DFT results

hafnium(IV) sulfide (space group P-3m1, no. 164); r²SCAN; calculated bandgap energy: 1.55 eV [observed: band gap = 1.9 eV]
YAlSe3 (space group Pm); r²SCAN; calculated bandgap energy: 2.07 eV
Ca4 N2 S1 (space group Cmcm, no. 63); HSE; calculated bandgap energy: 1.92 eV
Ca7 Hg1 O16 (space group P1, no. 1); r2SCAN0; calculated bandgap energy: 4.65 eV
Sc3Si (space group P42/n); r²SCAN; calculated bandgap energy: 0.00 eV
As32 Ge1 Mg8 Si16 Zn7 (space group I-4, no. 82); r2SCANh; calculated bandgap energy: 0.62 eV
As2 K4 Zn1 (space group R-3m, no. 166); HSE; calculated bandgap energy: 1.38 eV
Be4 Cd3 P16 Ru1 Sn8 (space group I-4, no. 82); r²SCAN; calculated bandgap energy: 0.00 eV
As2 Ca1 Zn2 (space group P-3m1, no. 164); HSE; calculated bandgap energy: 1.28 eV
stannite copper cadmium germanium selenide; HSE; calculated bandgap energy: 0.85 eV [observed: band gap = 1.2 eV (tetragonal stannite, single crystal, 300 K, optical absorption)]
Al5 Cu1 W2 (space group P-4m2, no. 115); r2SCAN+rVV10; calculated bandgap energy: 0.00 eV
Cl1 O3 Sr1 V1 (space group Pnma, no. 62); HSE; calculated bandgap energy: 3.62 eV